Simulation summary

Task: estimate the M08-HX result for Re substituting for Si (site 2 of 2) in coesite (SiO2) (C2/c) (1 in 8).
Answer: calculated gap between the highest occupied and lowest unoccupied levels 5.704 eV, cell spin magnetic moment 1 Bohr magnetons and largest local magnetic moment (spin contribution) 0.990 Bohr magnetons

Q: What does rev-vdW-DF2 give for Sr2SI2 (C2/m)?
A: The compression modulus is 19 GPa.

Q: What does HSE06 hybrid DFT give for the PbFrCO3F(11-20) surface (P-6m2) (slab thickness = 8.1 Å)?
A: The IP is 6.26 eV.

Q: What does HSE06+D3(BJ) give for a 2D sheet of CdPbBr2I2 (C2/m) (2L)?
A: The IP is 7.00 eV.

Q: What does mBEEF give for BaBiBS4 (P-1)?
A: The calculated maximum gap around the Fermi energy is 2.345 eV and the calculated gap between the highest occupied and lowest unoccupied levels is 2.345 eV.
As measured, BaBiBS4 (C2/m) has a band gap of 2.34 eV (experimental value quoted from Geng et al.).

Q: What does r2SCAN+rVV10 give for the (010) face of iron monoaluminide (FeAl) (Imma) (slab thickness = 8.0 Å)?
A: The surface energy γ is 2.27 J m⁻².

Task: estimate the r2SCAN meta-GGA result for the Pb4SSe2Te(110) surface (P4/mmm) (slab thickness = 12.3 Å).
Answer: IP 4.42 eV

Task: estimate the BEEF-vdW result for a niobium atom occupying a tantalum lattice site (site 3 of 3) in Mo3Ta5 (C2/m) (1 of 15 replaced).
Answer: density of states within about 0.4 eV of the Fermi energy 0.817 states/eV per atom

Task: estimate the HSE06 hybrid DFT result for the ZnHgTe2(100) surface (Pna2_1) (slab thickness = 11.5 Å).
Answer: IP 5.53 eV

Task: estimate the r2SCAN meta-GGA result for a neutral niobium vacancy (site 2 of 3) in Mo6Nb5Ti (Immm) (vs. pure elements, 24 atoms/cell).
Answer: defect formation energy 4.48 eV

Task: estimate the DFT (PBEsol) result for the Zn3CdS3Te(010) surface (Cm) (slab thickness = 5.9 Å).
Answer: calculated band-gap energy 2.14 eV

Task: estimate the MS2 result for a slab model of the (010) surface of KCNS (about 13 Å thick, with selenium in place of the outermost sulfur).
Answer: electron affinity χ 1.58 eV

Task: estimate the PET-OMat-S (machine-learned potential) result for Te substituting for S (next to 3 Cd and 3 Pb) in Pb2CdS3 (P-3m1) (1 in 27).
Answer: substitution energy E_sub 0.55 eV

Q: What does r2SCAN+D3(BJ) give for a tellurium atom occupying a sulfur lattice site (site 3 of 5) in Sn2Hf2S5Se3 (Pm) (with 10% tellurium)?
A: The a is 6.440 Å, the b-axis length is 3.719 Å, the unit cell dimension c is 12.37 Å, the average bond length at the dopant site (3 nearest neighbors) is 2.879 Å and the volume change per atom is 2.453 %.

Q: What does HSE06 hybrid DFT give for a neutral Mo-on-I antisite (site 2 of 4) in MoI3 (Pmmn) (32-atom cell, Mo-rich) (remark: doubtful: it includes the strain energy of another functional's geometry)?
A: The defect formation energy is 3.90 eV.

Q: What does HSE06 hybrid DFT give for the CsF2(001) surface (I4/mmm) (slab thickness = 14.2 Å)?
A: The calculated direct band gap is 0.845 eV.